Simulation summary

HSE12 run on hexagonal dilithium peroxide (space group P6̄m2, hexagonal) finished: calculated bandgap energy = 4.80 eV [experiment: LiO (P63/mmc): optical gap 3.0 eV (powder, 295 K, UV/Vis diffuse reflectance)]